DFT results

Calculations on CsNbN2 (P4_12_12) with DFT-PBE yield a ΔHf of -0.81 eV atom⁻¹.
Calculations on Na2Mn4Cl11 (C2/m) with r²SCAN+U yield a ΔHf of -1.62 eV atom⁻¹.
With the Hubbard-I limit (on PBEsol, with multiplets scaled to measurement), we obtain for CsHoS2 (P63/mmc) a valence state of the f-block ion (Hubbard-I limit) of 3 and a VB → f electron transfer energy in the Hubbard-I limit of 4.2 eV.
Calculations on Cd3SbI3 (Pm) with DFT-HSE06 yield a calculated band gap of 1.53 eV.
Calculations on ErNiAl4 (Cmcm) with DFT-r2SCAN yield a bulk modulus of 104 GPa.
With DFT-r2SCAN, we obtain for Lu2Co15Cu2 (R-3m) a ΔHf of -0.06 eV atom⁻¹.
With r²SCAN+rVV10, we obtain for Ra5Te4Se (I4/m) a mass density of 6.29 g/cm³, an energy relative to the most stable decomposition products of 12 meV atom⁻¹ and a crystal binding energy relative to isolated atoms of 4.14 eV atom⁻¹.
With r²SCAN+rVV10, we obtain for Mg5TeO6(TeO3)2 (P3) a calculated band gap of 3.85 eV.
With DFT-r2SCAN, we obtain for CsCu2VSe4 (P2_1) a cell volume per atom of 26.7 A^3/atom.
With DFT-PBE, we obtain for K2FeF6 (I4/mmm) a cell volume per atom of 16.5 A^3/atom.
Calculations on KFe2F6 (P-31c) with r²SCAN+U+rVV10 yield a largest atom-resolved magnetic moment of 4.07 Bohr magnetons, a magnetization of 0.00 T and an energy by which FM order is favored over the best competing order of -1 meV per magnetic atom.
Calculations on NaBO2 (Pna2_1) with DFT-r2SCAN yield a total magnetic moment per atom of 0.00 μB/atom.
With r²SCAN+U+rVV10, we obtain for perovskite GdMnO3 a ΔHf of -3.00 eV atom⁻¹.
Calculations on NbSe2I2 (P-1) with DFT-PBE yield a total magnetic moment per atom of 0.00 μB/atom.
Calculations on LiMn4As3 (I-4m2) with DFT-r2SCAN yield a cell volume per atom of 20.4 A^3/atom.
With DFT-r2SCAN, we obtain for TaMnCo2B6 (Amm2) a ΔHf of -0.40 eV atom⁻¹.
With DFT-PBE, we obtain for BaMnO4 (I4_1/amd) a ΔHf of -2.07 eV atom⁻¹. When BaMnO4 (Pnma) is measured, the formation enthalpy is -1225.9 kJ/mol (single crystal, 298 K).
Calculations on CsLi2Bi (R-3m) with DFT-HSE06 yield a calculated band gap of 0.74 eV.
With r²SCAN+U+rVV10, we obtain for NaMnVO4 (Pnma) a largest atom-resolved magnetic moment of 4.12 Bohr magnetons, a magnetization of 0.00 T and an energy by which FM order is favored over the best competing order of -5 meV per magnetic atom.
With DFT-r2SCAN, we obtain for KNb4O6 (P4/mmm) a mass density of 5.93 g/cm³, an energy relative to the most stable decomposition products of -12 meV atom⁻¹, a crystal binding energy relative to isolated atoms of 6.45 eV atom⁻¹ and a Fermi-level density of states of 0.26 per eV per atom.
Calculations on NbSiO4 (I4_1/amd) with DFT-PBE yield a bulk modulus of 194 GPa.
Calculations on Cs2LiRuO4 (Cmc2_1) with DFT-r2SCAN yield a cell volume per atom of 19.5 A^3/atom.
Calculations on SrP2N4 (P6_322) with DFT-HSE06 yield a calculated band gap of 4.18 eV.
Calculations on Na2HgSe2 (Ibam) with r²SCAN+rVV10 yield a cell volume per atom of 25.7 A^3/atom.
Calculations on NaMgAs (R-3m) with r²SCAN+rVV10 yield a cell volume per atom of 23.0 A^3/atom. When NaMgAs (P4/nmm) is measured, the volume is 23.18 Å³/atom (diffraction).
Calculations on Y4Ge2BrCl3 (Pm) with HSE06 with spin-orbit coupling yield an offset of the lowest direct bandgap above the fundamental bandgap (HSE06 hybrid functional with spin–orbit interaction) of 0.03 eV and a HSE06 band gap reduction due to spin-orbit coupling of 0.05 eV.
Calculations on Zr8CuCd (P4/mmm) with r²SCAN+rVV10 yield a calculated band gap of 0.00 eV.
Calculations on NpSeS (Cmcm) with DFT-r2SCAN yield a mass density of 8.02 g/cm³, a crystal binding energy relative to isolated atoms of 5.09 eV atom⁻¹ and a Fermi-level density of states of 0.692 per eV per atom.
Calculations on Gd2Pt12B5 (P1) with DFT-r2SCAN yield an energy relative to the most stable decomposition products of 22 meV atom⁻¹.
With DFT-PBEsol, we obtain for Sm7Hg6Si2 (Cmmm) a Hubbard-I f-to-conduction-band excitation energy of 5.5 eV.
With optB86b-vdW, we obtain for Tm(OH)3 (Pna21) a mass density of 5.40 g/cm³. Experimentally, Tm(OH)3 (P63/m) has a density of 6.28 g/cm³.
Calculations on FeSi(PO4)2 (C2/m) with r²SCAN+U yield a mass density of 3.67 g/cm³ and an energy relative to the most stable decomposition products of 41 meV atom⁻¹.